| Compound | Symmetry | Theory | V/N [Å^3/atom] | experiment |
|---|---|---|---|---|
| Mg11BeB18O39 | P3m1 | r2SCAN | 8.9 | - |
| Sr4NiFeGe2O12 | P4/mmm | r2SCAN | 11.0 | - |
| Cs1 S3 Se1 | #1 | r2SCAN+rVV10 | 31.8 | - |
| Ba1 Ca1 O4 Si1 | #62 | HSE06 | 16.3 | Ba1 Ca1 O4 Si1 (P63mc): volume = 13.17 Å³/atom (diffraction) |
| Ga1 Ge1 Ir1 Yb1 | #62 | r2SCAN | 18.1 | - |
| N4 Zn1 Zr6 | #63 | r2SCAN | 14.3 | - |
| Ni6GaGe2Sb | Cmcm | r2SCAN | 12.9 | - |
| Mo1 S4 W1 | #187 | r2SCAN+rVV10 | 18.1 | - |